Calculated properties

formula; space group; case; observed; functional; remark; cell volume per atom [Å³ per atom]
TiZrHf2O8; #25; -1.5% uniaxial strain parallel to [100]; -; DFT-PBE; -; 13.6
PbRuBa2O6; #123; +3.6% uniaxial strain parallel to [100]; -; SevenNet-0 (machine-learned potential); -; 15.6
Rh4ZnCaO8; #216; -; -; DFT-PBE; -; 12.1
SiGe5N8; #6; -; -; DFT-PBEsol; -; 12.0
Sr3NP; Pm-3m; -; -; DFT-PBE; -; 26.1
cubic perovskite AlLaO3; -; -; volume 11.11 Å³/atom (diffraction); DFT-PBEsol; -; 10.8
PdTi2ZrSi4; #6; (010)-plane biaxial strain: +1%; -; PET-OMat-S (machine-learned potential); -; 15.9
Al2NiTi; #139; +3% uniaxial strain parallel to [001]; -; DFT (r2SCAN); doubtful; 13.9